Computed values

r2SCAN gives tetragonal CaO2 (No. 139) an atomic volume of 12.1 A^3/atom.
PBE gives rhombohedral CrFeO3 (No. 155) an atomic volume of 9.9 A^3/atom.
PET-OMat-S (machine-learned potential) predicts that InWO3 (Pm-3m) (started as R-3c) has an atomic volume of 13.5 A^3/atom.
LDA predicts that Ge3Si5 (Cm) (+2% uniaxial strain along [100]) has an atomic volume of 20.9 A^3/atom.
PBE gives B1 GaAs an atomic volume of 19.7 A^3/atom. In experiments on GaAs (F-43m), the volume is 22.59 Å³/atom (diffraction).
PET-OMat-S (machine-learned potential) predicts that stannite-type GaZn2CuS4 (-1.5% strain applied along the [001] axis) has an atomic volume of 19.6 A^3/atom. In the lab, unstrained GaZn2CuS4 (I-42m) shows a volume of 19.03 Å³/atom (299 K, diffraction).
PBEsol predicts that tetragonal V6Na3N11 (No. 100) (-3% strain applied along the [100] axis) has an atomic volume of 13.7 A^3/atom.
r2SCAN gives orthorhombic Ni2Co3Fe5 (No. 65) an atomic volume of 11.5 A^3/atom.
MACE-MPA-0 (machine-learned potential) predicts that tetragonal ZnNiLa2Sb4 (No. 115) (2 GPa) has an atomic volume of 24.6 A^3/atom.
PET-MAD-S 1.6 (machine-learned potential) gives orthorhombic In8SeSTe6 (No. 35) (3 GPa) an atomic volume of 28.2 A^3/atom.
PBEsol gives tetragonal NbTaNa2O6 (No. 83) an atomic volume of 11.9 A^3/atom.
MACE-MPA-0 (machine-learned potential) predicts that trigonal AlGa2PAs2 (No. 156) (under biaxial strain of -1.5% in the (11-20) plane) has an atomic volume of 22.1 A^3/atom.